First-principles data

[PBE+D3] Ta2Rb3AsS11 (Cc): mean atomic volume = 25.6 Å3/atom [expt.: volume = 25.67 Å³/atom (100 K, diffraction)]
[RPBE] Hf3Si2 (P4/mbm): mean atomic volume = 18.5 Å3/atom